First-principles data

crystal & symmetry & system & method & remark & result & experiment \\
\hline
trigonal Sn₆CuPd₅ & P3̄m1 & - & SevenNet-l3i5 (machine-learned potential) & - & bulk modulus B 90 GPa & - \\
orthorhombic Nb₂AlScO₈ & C222 & - & WC & - & calculated minimum direct energy gap 1.802 eV & - \\
rhombohedral ZnGeS₂ & R3̄m & - & DFT (PBE) & - & V/N 18.4 A^3/atom & - \\
monoclinic ordered Sn₀.₅Si₀.₅O₂ & P2₁ & - & DFT (PBEsol) & - & V/N 14.7 A^3/atom & - \\
orthorhombic NiCo₅Fe₆ & Pmmm & +0.8% strain applied along the [010] axis & MACE-MPA-0 (machine-learned potential) & - & V/N 11.7 A^3/atom & - \\
orthorhombic ordered NiGe₀.₅Si₀.₅ & Pmn2₁ & (001) biaxial strain, ε = +1% & SevenNet-l3i5 (machine-learned potential) & - & V/N 12.9 A^3/atom & - \\
hexagonal AlCr₂Ti₂N₃ & P6₃mc & (0001) biaxial strain, ε = -1.5% & DFT (PBE) & - & lattice parameter a 2.940 Å; c-axis lattice parameter 22.75 Å; D_calc 5.241 g/cc; average distance from each atom to its closest neighbor 2.121 Å; shortest Al nearest-neighbour distance 2.746 Å; first-shell Al bond distance (max.) 2.940 Å & - \\
orthorhombic MgBaLi₄Si₂ & Pmm2 & (100) biaxial strain, ε = -1.2% & DFT (r2SCAN) & - & V/N 20.7 A^3/atom & - \\
ZrTiSi2 & Pmmn & at 4 GPa & DFT-LDA & - & electronic density of states near the Fermi level (within about 0.2 eV) 0.397 states/eV per atom & - \\
trigonal Al₂Ge₂O₅ & P3̄m1 & - & rev-vdW-DF2 & - & D_calc 4.612 g/cc; average distance from each atom to its closest neighbor 2.068 Å; lattice parameter a 2.988 Å; c-axis lattice parameter 13.00 Å; ⟨d⟩ from the Al site to its 3 NNs 1.841 Å & - \\
monoclinic ordered Hf₀.₅Ti₀.₅GeO₄ & Pm & - & PW91 & - & calculated energy band gap 3.52 eV & - \\
tetragonal Ni₇Co₂Fe₃ & P4̄m2 & (001) biaxial strain, ε = -1.2% & DFT (PBEsol) & - & V/N 10.5 A^3/atom & - \\
cubic barium ruthenate & - & at a pressure of 8 GPa & DFT (PBEsol) & - & electronic density of states near the Fermi level (within about 0.2 eV) 0.706 states/eV per atom; near-E_F spin polarization 2.17 %; largest local spin magnetic moment μ_spin 0.521 μB & - \\
cubic Pb₃Zn & Fm3̄m & - & DFT (PBE) & - & V/N 28.8 A^3/atom & - \\
rhombohedral CdY₄As₄S & R3m & - & DFT (PBE) & - & softest optical mode frequency at q = 0 (negative if unstable) 18.74 cm^-1 & - \\
orthorhombic VCuSSe & Pmm2 & (001) biaxial strain, ε = -0.5% & DFT-LDA & - & electronic density of states near the Fermi level (within about 0.2 eV) 0.448 states/eV per atom; ⟨v_F⟩ 2.529 10⁵ m/s; near-E_F spin polarization 98.75 %; largest local spin magnetic moment μ_spin 2.197 μB; strain energy 0.245 meV per atom; average in-plane normal stress (+ tensile, − compressive) -0.389 GPa & - \\
trigonal BiV₆N₂ & P312 & - & DFT-LDA & - & V/N 13.1 A^3/atom & - \\
trigonal AlGaInN₃ & P3m1 & - & mBJ & - & average electron effective mass 0.23 m0 & - \\
m-lanthanum niobate & - & (010) biaxial strain, ε = -1% & MACE-MPA-0 (machine-learned potential) & - & V/N 14.3 A^3/atom & unstrained LaNbO4 (C2/c): volume = 13.85 Å³/atom (diffraction) \\
tetragonal hafnium germanate & I4₁/a & - & LAK & - & V/N 10.6 A^3/atom & volume = 10.34 Å³/atom (diffraction) \\
orthorhombic ordered TlCl₀.₅I₀.₅ & Amm2 & - & DFT-LDA & - & V/N 32.1 A^3/atom & - \\
orthorhombic lead dihydride & Pnma & - & DFT (PBE) & doubtful: it relaxed to a cell whose proportions differ from the given one's by over 8% & V/N 18.4 A^3/atom & - \\
Hg6S2Se3Te & P3m1 & +1% biaxial strain in the (0001) plane & DFT (r2SCAN) & - & out-of-plane strain ε_⊥ for the (0001) orientation -0.863 % & - \\
cubic strontium titanate & Pm3̄m & - & GW (G0W0 from LDA) & - & calculated energy band gap 3.39 eV & band gap = 3.2 eV (298 K) \\
orthorhombic Hf₂BiKO₆ & Pmm2 & - & SCAN & - & average electron effective mass 1.25 m0 & - \\
matlockite-type SrFBr & P4/nmm & -1% strain applied along the [110] axis & DFT (PBE) & doubtful & harmonic average of the effective mass of holes over crystal directions 1.217 m0 & - \\
P-copper tungsten sulfide & - & (001) biaxial strain, ε = -3% & SCAN & - & calculated minimum direct energy gap 1.776 eV & - \\
tetragonal Sn₅MgO₆ & P4mm & (001) biaxial strain, ε = +1.2% & HSE06@PBE & - & calculated energy band gap 1.17 eV & - \\
tetragonal molybdenum mononitride & I4/mmm & - & PBE+D3(BJ) & - & formation energy from the elements -0.19 eV/atom & MoN (phase not stated): formation enthalpy = -70 kJ/mol \\
tetragonal ordered MnS₀.₅Se₀.₅ & P4mm & - & PBE+rVV10L & - & net spin moment 0.00 μ_B/atom & - \\
hexagonal ordered W₀.₅Mo₀.₅S₂ & P6̄m2 & (0001) biaxial strain, ε = -3% & PET-OMat-S+D3(BJ) (machine-learned potential) & - & V/N 16.7 A^3/atom & - \\
orthorhombic AuNa₂KO₂ & Imm2 & - & DFT (PBE) & - & V/N 21.2 A^3/atom & AuNa2KO2 (Pnnm): volume = 18.71 Å³/atom (diffraction) \\